Q: What does HSE give for HfMg2O4 in C2/m?
A: The atomic volume is 12.8 A^3/atom.

Task: estimate the HSE result for a (101) slab of Cu2I4Zn in I-42m (film thickness 10.6 Å).
Answer: calculated minimum vertical band gap 3.421 eV
In the lab, Cu2I4Zn (I-42m) shows a band gap of 3.1 eV (film, optical absorption).